Simulation summary

Within mBEEF, Li2MgCoF6 [R3] is found to have an average volume per atom of 10 Å^3/atom. CaP [P-62m] was studied in r²SCAN+D4, where its average volume per atom equals 24 Å^3/atom. Within HSE06, In3Ga3AsP5 [Pm] is found to have an average volume per atom of 25 Å^3/atom. CdZn2Se3 [P31m] was studied in Stillinger-Weber (force field), where its average volume per atom equals 24 Å^3/atom. PtPd8Zn2 [C2/m] was studied in SevenNet-0 (machine-learned potential), where its average volume per atom equals 15 Å^3/atom. Within HSE06, Nb2AgAuIn2 [Amm2, orthorhombic] is found to have an average volume per atom of 19 Å^3/atom. ordered Zr0.75Ti0.25O2 [Cmmm, orthorhombic] was studied in r2SCAN, where its average volume per atom equals 12 Å^3/atom. Within PBEsol, MgZrPt2 [Cmcm, orthorhombic] is found to have an average volume per atom of 18 Å^3/atom. Within r2SCAN, CoAsTe [P2_13, cubic] is found to have an average volume per atom of 18 Å^3/atom. Within HSE06, Mg6ZnHgSe6Te2 [Cm, monoclinic] is found to have an average volume per atom of 28 Å^3/atom. TiTaNi2AlSi3 [Pmm2, orthorhombic] was studied in r2SCAN, where its average volume per atom equals 13 Å^3/atom. Within PBEsol, Sc2Pd2Ga [Immm] is found to have an average volume per atom of 18 Å^3/atom. Within PBEsol, LiSrAs [Pnma] is found to have an average volume per atom of 23 Å^3/atom. As measured, it has a volume of 23.13 Å³/atom (295 K, diffraction). BeCu [Pm-3m] was studied in TM, where its average volume per atom equals 9 Å^3/atom. When BeCu (Pm-3m) is measured, the volume is 9.82 Å³/atom (diffraction). ScGaO3 [C2/c, monoclinic] was studied in r2SCAN, where its average volume per atom equals 12 Å^3/atom. Within PBEsol+D3(BJ), Cs3BAs2 [C2/c, monoclinic] is found to have an average volume per atom of 35 Å^3/atom.